Calculated properties

formula	symmetry	system	experimental value	method	remark	result
GaInAg2Te4	I-42m	holes in the valence band	-	r2SCAN + spin-orbit coupling	The undoped crystal's own electrons and holes change the coefficient by 10 μV/K or more up to 10¹⁸ per cm³ at 300 K, up to 10¹⁹ at 600 K and up to 10²⁰ at 900 K, and the second set's often at heavier doping and lower temperature too. Those values, of which some even have their sign reversed, hang on the gap, and on giving electrons and holes the same relaxation time. r2SCAN usually makes a gap too narrow. HSE06 gives these bands a gap of 0.43 eV	thermoelectric power (TEP) at 900 K with doping of 1e+18 per cubic centimetre -101 uV/K; thermoelectric power (TEP) at 900 K with doping of 1e+19 per cubic centimetre -12 uV/K; thermoelectric power (TEP) at 900 K with doping of 1e+20 per cubic centimetre 212 uV/K; thermoelectric power (TEP) at 900 K with doping of 1e+21 per cubic centimetre 107 uV/K
Nb2Ba4TeO12	R3m	holes in the valence band	-	r2SCAN + spin-orbit coupling	The holes are so heavy that they may hop rather than move in bands, which the calculation assumes	thermoelectric power (TEP) at 900 K with doping of 1e+18 per cubic centimetre 843 uV/K; thermoelectric power (TEP) at 900 K with doping of 1e+19 per cubic centimetre 645 uV/K; thermoelectric power (TEP) at 900 K with doping of 1e+20 per cubic centimetre 446 uV/K; thermoelectric power (TEP) at 900 K with doping of 1e+21 per cubic centimetre 244 uV/K
N2H8NaAlF6	Fm-3m	-	-	r2SCAN	has imaginary modes	ε_∞ 2.02; n 1.42; birefringence Δn 0.000; electronic zero-frequency reflectivity R(0) 0.030; clamped-ion polarisability 8.87 Å³ per formula unit; max. polar LO freq. 3522 cm⁻¹
VCsI3	P63/mmc	-	volume 38.72 Å³/atom (diffraction)	r2SCAN+U+rVV10	-	cell volume per atom 39 A^3/atom
Ca4SbPO	I4mm	T = 300 K	-	r2SCAN	-	median mean free path (MFP) of heat-conducting phonons 30 nm; median group velocity of heat-carrying phonons 3.1 km s⁻¹; median relaxation time of heat-carrying phonons 9.3 ps
Ga4Sb3As	P-43m	-	-	r2SCAN+rVV10 and r2SCAN	-	elastic stiffness constant C11 94.6 GPa; elastic stiffness constant C12 42.1 GPa; elastic stiffness constant C44 46.9 GPa
Cd2HgMgS4	I-42m	-	-	r2SCAN and r2SCAN+rVV10	signs depend on the cell's orientation	electronic contribution to the electro-optic coefficient r63 -2.32 pm/V; electronic contribution to the electro-optic coefficient r41 -2.31 pm/V
In2IrO6	P42/mnm	-	-	r2SCAN	may be too low, without LO-TO splitting	upper limit of the phonon spectrum 757 cm⁻¹
CuBC4N4	P-43m	-	-	r2SCAN	signs depend on the cell's orientation	ionic Pockels coefficient r41 0.31 pm/V
RuLu3O7	Amm2	-	-	r2SCAN	-	cell volume per atom 12 A^3/atom
CuBi3SrS6	Pmc21	-	-	r2SCAN	signs depend on the cell's orientation	piezoelectric constant e15 1.19 C/m²; piezoelectric constant e24 0.03 C/m²; piezoelectric constant e31 0.21 C/m²; piezoelectric constant e32 -0.03 C/m²; piezoelectric constant e33 0.13 C/m²
ThPo2Br2	C2/m	T = 300 K	-	r2SCAN+rVV10	-	median v_g of heat-carrying phonons along the κ_max direction 1.0 km s⁻¹; median relaxation time τ of the heat carriers in the direction of maximum thermal conductivity 11 ps
CeMnAs2O8	I-4m2	-	-	r2SCAN+U	-	vib. free energy (50 K) 68 meV atom⁻¹; vib. free energy (100 K) 66 meV atom⁻¹; vib. free energy (200 K) 55 meV atom⁻¹; vib. free energy (298 K) 37 meV atom⁻¹; vib. free energy (600 K) -55 meV atom⁻¹; vib. free energy (1000 K) -231 meV atom⁻¹
FeSi-type ZrSb	-	-	-	PBEsol + spin-orbit coupling	-	intraband plasma frequency Ω_p 3.7 eV; root mean square electron velocity on the Fermi surface 0.52 ×10⁶ m/s; spin-summed density of states at the Fermi energy 0.44 per eV per atom; electron–phonon coupling constant λ 0.24; transport electron-phonon coupling constant 0.25; phonon energy ħω where cumulative λ_tr(ω) reaches λ_tr/2 19 meV
In4PtPdBa2	Amm2	-	-	PBEsol + spin-orbit coupling	-	intraband plasma frequency Ω_p 3.7 eV; root mean square electron velocity on the Fermi surface 0.58 ×10⁶ m/s; spin-summed density of states at the Fermi energy 0.39 per eV per atom; electron–phonon coupling constant λ 0.33; transport electron-phonon coupling constant 0.33; phonon energy ħω where cumulative λ_tr(ω) reaches λ_tr/2 8.9 meV
CrAlMgO4 spinel	Imma	-	-	r2SCAN+U	-	axial strain ε_a (%) at a volume strain of 1% 0.36; relative change in lattice constant b (%) for a volume expansion of 1% 0.37; Δc/c (%) per 1% ΔV/V 0.27